As4CsFO6 [#12]
functional: r2SCAN+rVV10
magnetization M: 0.00 μ_B/atom

MgSeO4 (magnesium selenate) [#63]
functional: diffusion Monte Carlo on cohesion (with LDA's fixed nodes, against r2SCAN)
change in cohesive energy on going from DFT to diffusion QMC: -0.05 eV/atom

PaTiU [#187]
functional: r2SCAN
magnetization M: 0.00 μ_B/atom

KSb(AsO4)2 [P-3m1]
functional: PBE
ρ: 3.45 g cm⁻³
energy above the convex hull of competing phases: 80 meV/atom
cohesive energy: 4.14 eV/atom

Al3Pd4Si [#146]
functional: r2SCAN
ΔHf: -0.82 eV/atom

HMn2P2Rb [#12]
functional: r2SCAN
ρ: 3.69 g cm⁻³
energy above the convex hull of competing phases: 8 meV/atom
cohesive energy: 3.30 eV/atom

Cl4CoK [#15]
functional: r2SCAN
ΔHf: -1.31 eV/atom

Br2ClINb [#2]
functional: HSE06
calculated Eg: 1.71 eV

Na2Pb2Se3 [#15]
functional: HSE06
calculated smallest direct band-gap energy Eg,dir: 1.90 eV

FeInO3 [#160]
functional: r2SCAN+U
magnetization M: 0.00 μ_B/atom

AgAlS2 (silver aluminum disulfide) [#65]
functional: HSE06
ΔHf: -0.87 eV/atom

Al3BiSe5Y [#162]
functional: r2SCAN+rVV10
ρ: 4.62 g cm⁻³
energy above the convex hull of competing phases: 89 meV/atom
cohesive energy: 4.20 eV/atom

CrF2O [#9]
functional: r2SCAN+U
ΔHf: -2.44 eV/atom

In2MnP4Sn [#82]
functional: r2SCAN
ΔHf: -0.31 eV/atom

ZrMoPd6 [P63/mmc]
functional: r2SCAN
ΔHf: -0.41 eV/atom

GeHgSe4Zn [#82]
functional: r2SCAN+rVV10
ρ: 6.19 g cm⁻³
energy above the convex hull of competing phases: 19 meV/atom
cohesive energy: 2.90 eV/atom

orthorhombic YFO [#62]
functional: r2SCAN+rVV10
ρ: 5.76 g cm⁻³
energy above the convex hull of competing phases: -14 meV/atom
cohesive energy: 6.44 eV/atom
experimental value: density 5.667 g/cm³ (perovskite, from unit-cell volume)

CsMgP [#129]
functional: PBE
ρ: 3.41 g cm⁻³
energy above the convex hull of competing phases: -115 meV/atom

Li3Ni2O6Rh [#5]
functional: r2SCAN+U
V/N: 8.8 A^3/atom

Be2CaSi2 [#139], nonmagnetic calculation
functional: r2SCAN
ΔHf: -0.26 eV/atom

BeGd2Si2 [#127]
functional: r2SCAN
ρ: 6.33 g cm⁻³
energy above the convex hull of competing phases: 239 meV/atom
cohesive energy: 4.74 eV/atom
density of states at the Fermi energy: 0.28 per eV per atom

ilmenite-type lithium metaarsenate [#148]
functional: HSE06
B (HSE06): 99 GPa
HSE06 shear modulus G: 48 GPa
modulus of elasticity (HSE06): 124 GPa

U3P3S [R3c]
functional: PBE
largest local moment: 1.86 Bohr magnetons
magnetisation μ0M: 0.56 T
magnitude of the spin polarization at the Fermi level: 69 %
energy of the lowest non-ferromagnetic order relative to the ferromagnetic state: 36 meV per magnetic atom

stannite copper cobalt tin selenide
functional: r2SCAN
bulk elastic modulus: 65 GPa
experimental value: bulk modulus 51.2 GPa (stannite, ceramic, 300 K, ultrasonic)